Calculated properties

At the DFT (PBEsol) level, Mo2Ta3N5 (space group #166) (under 20 GPa) shows a volume of 9.8 Å3/atom.

At the HSE06@PBE level, an isolated sheet of BiAsSe2Te shows a calculated E_gap of 1.13 eV.

In the lab, unstrained Si3N4 (α hexagonal, P31c) shows a density of 3.18 g/cm³ (theoretical density). In the lab, unstrained Si3N4 (α, P31c) shows a = 7.75, c = 5.62 Å. According to DFT (PBE), α-Si3N4 ((0001) plane strained biaxially by -0.75%) has a unit cell dimension a of 7.751 angstrom, a lattice parameter c of 5.684 angstrom, a mass per unit volume of 3.151 g/cm3, a mean NN distance of 1.734 angstrom, a minimum first-shell coordination distance d_min of N of 1.729 angstrom and a longest center-to-vertex distance in the N coordination polyhedron of 1.757 angstrom.

At the DFT (PBE) level, Ti4Nb4C5 (space group #8) shows an electronic DOS in a window of about ±0.4 eV centered on the Fermi energy of 0.473 states/eV per atom.

At the PET-OMat-S (machine-learned potential) level, Li2CuSn (space group F-43m) shows a ΔE_f of -0.34 eV/atom.

According to DFT (PBE), MoSiC2 (space group #156) (P3m1-type order, 38% pairs of dissimilar atoms) has a volume of 11.7 Å3/atom.

In experiments on unstrained TaC (Fm-3m), the volume is 11.04 Å³/atom (diffraction). According to DFT (PBE), rock-salt TaC (space group #225) (-1.5% [111] uniaxial strain) has a volume of 11.0 Å3/atom.

At the SevenNet-l3i5 (machine-learned potential) level, Sr2SbH (space group #123) (at the lattice parameters of Sr2SbF) shows a minimum optical phonon frequency ω_min at the Γ point (imaginary modes negative) of 49.42 1/cm.

According to DFT (PBEsol), BAl3As4 (space group Amm2) (-1.5% biaxial strain in the (100) plane) has an electron band mass of 0.18 m₀.

According to PW91, Cs2SrV4O12 (space group #123) has an electron band mass of 2.29 m₀.

According to DFT-LDA, Cd2SnS2Se (space group Imm2) has a ΔE_f of -0.51 eV/atom.

At the PET-OMat-S (machine-learned potential) level, Au5Bi (space group R32) shows a B_0 of 111 GPa.

According to DFT (PBEsol), ordered Ba0.5Sr0.5TiO3 (space group #225) (remark: doubtful) has a hole effective mass m_h* harmonically averaged over directions of 1.100 m₀.

According to PBE+U, NaCoSi2O6 (space group C2/c) has a unit cell dimension a of 9.822 angstrom, a length of lattice vector b of 8.910 angstrom, a lattice parameter c of 5.334 angstrom and a conventional-cell β of 108.3 degrees.

At the DFT (PBE) level, ordered Sn0.25Si0.75C (space group #156) shows a B_0 of 182 GPa.

According to PW91, LiLaAg2 (space group #123) has a ΔE_f of -0.13 eV/atom.